| crystal | space group | system | theory | result | expt. |
|---|---|---|---|---|---|
| GeBiSbTe4 | I-4m2 | - | DFT (PBEsol) | lattice constant a 6.077 Å; lattice constant c 12.04 Å; density 6.824 g/cm³; mean distance to the nearest neighbour 2.986 Å | - |
| In2SbAs | P-4m2, #115 | at a pressure of 4 GPa | DFT (PBE) | lattice constant a 4.423 Å; lattice constant c 6.238 Å; density 5.802 g/cm³; mean distance to the nearest neighbour 2.676 Å; shortest distance from Sb to its first shell of neighbours 2.769 Å; longest distance from Sb to its first shell of neighbours 2.769 Å | - |
| BiSbTe2 | P3m1 | +2.4% uniaxial strain along [1-100] | PBE+D3(BJ) | lattice constant a 4.364 Å; lattice constant c 24.54 Å; density 7.325 g/cm³; mean distance to the nearest neighbour 3.053 Å; shortest distance from Bi to its first shell of neighbours 2.995 Å; longest distance from Bi to its first shell of neighbours 3.276 Å | - |
| Ba3SrSn4O12 | Pmm2, #25 | uniaxial [100] strain of -1.2% | DFT (PBEsol) | lattice constant a 5.733 Å; lattice constant b 8.209 Å; lattice constant c 5.847 Å; density 7.038 g/cm³; mean distance to the nearest neighbour 2.184 Å; shortest distance from Sr to its first shell of neighbours 2.606 Å | - |
| BaSn2PAs | P4mm | at 1.5 GPa | r2SCAN meta-GGA | lattice constant a 5.099 Å; lattice constant c 6.300 Å; density 4.873 g/cm³; mean distance to the nearest neighbour 2.759 Å; shortest distance from Ba to its first shell of neighbours 3.036 Å; longest distance from Ba to its first shell of neighbours 3.264 Å | - |
| Mg6As3Bi | R-3m, #166 | -1.5% (0001) biaxial strain | DFT (PBEsol) | lattice constant a 9.014 Å; lattice constant c 10.48 Å; density 3.916 g/cm³; mean distance to the nearest neighbour 2.663 Å; shortest distance from Bi to its first shell of neighbours 2.869 Å; longest distance from Bi to its first shell of neighbours 2.869 Å | - |
| InAl2P2As | P3m1, #156 | - | DFT (PBEsol) | lattice constant a 4.015 Å; lattice constant c 9.820 Å; density 3.703 g/cm³; mean distance to the nearest neighbour 2.402 Å | - |
| Ga2ScAlO6 | P1, #1 | +0.5% (100) biaxial strain | DFT (PBEsol) | lattice constant a 6.152 Å; lattice constant b 6.361 Å; lattice constant c 6.685 Å; density 4.711 g/cm³; mean distance to the nearest neighbour 1.859 Å; shortest distance from Al to its first shell of neighbours 1.766 Å | - |
| CaMnCoP2 | I-4m2, #119 | - | DFT (PBEsol) | lattice constant a 3.806 Å; lattice constant c 9.749 Å; density 5.077 g/cm³; mean distance to the nearest neighbour 2.363 Å | - |
| Ge9Si2C5 | Pm, #6 | - | DFT (PBEsol) | lattice constant a 7.349 Å; lattice constant b 3.041 Å; lattice constant c 11.83 Å; density 4.869 g/cm³; mean distance to the nearest neighbour 1.969 Å; β of the conventional cell 96.78 ° | - |
| TiMoN2 | P-3m1, #164 | at a pressure of 10 GPa | DFT (PBEsol) | lattice constant a 2.803 Å; lattice constant c 5.492 Å; density 7.635 g/cm³; mean distance to the nearest neighbour 2.108 Å; shortest distance from N to its first shell of neighbours 2.093 Å; longest distance from N to its first shell of neighbours 2.152 Å | - |
| potassium hexachloromolybdate(IV) | Fm-3m, #225 | +2.25% (111) biaxial strain | DFT (PBEsol) | lattice constant a 9.788 Å; density 2.743 g/cm³; mean distance to the nearest neighbour 2.599 Å; shortest distance from Mo to its first shell of neighbours 2.367 Å; longest distance from Mo to its first shell of neighbours 2.367 Å; strain normal to the (111) plane -1.445 % | unstrained K2MoCl6 (Fm-3m): a = 9.85 Å (powder) |
| NaYAsBr | P4/mmm, #123 | - | DFT (PBEsol) | lattice constant a 4.044 Å; lattice constant c 5.974 Å; density 4.534 g/cm³; mean distance to the nearest neighbour 2.859 Å; shortest distance from Na to its first shell of neighbours 2.859 Å; longest distance from Na to its first shell of neighbours 2.987 Å | - |
| D023 zirconium trialuminide | - | - | r2SCAN meta-GGA | lattice constant a 3.998 Å; lattice constant c 17.21 Å; density 4.156 g/cm³; mean distance to the nearest neighbour 2.828 Å; shortest distance from Al to its first shell of neighbours 2.827 Å; longest distance from Al to its first shell of neighbours 3.015 Å | a = 3.999, c = 17.283 Å, density = 4.1 g/cm³ (tetragonal) |
| CdHgZr2S6 | R32, #155 | +0.8% (0001) biaxial strain | DFT (PBEsol) | lattice constant a 6.660 Å; lattice constant c 17.32 Å; density 5.151 g/cm³; mean distance to the nearest neighbour 2.496 Å; shortest distance from Cd to its first shell of neighbours 2.484 Å; longest distance from Cd to its first shell of neighbours 2.484 Å | - |
| Cs2MnSnTe4 | Fddd, #70 | uniaxial [010] strain of +1.2% | DFT (PBE) | lattice constant a 6.794 Å; lattice constant b 16.03 Å; lattice constant c 26.10 Å; density 4.438 g/cm³; mean distance to the nearest neighbour 3.078 Å; shortest distance from Cs to its first shell of neighbours 3.987 Å | Cs2MnSnTe4 (Fddd): a = 6.819, b = 15.063, c = 25.967 Å (diffraction, on the paper's own axes) |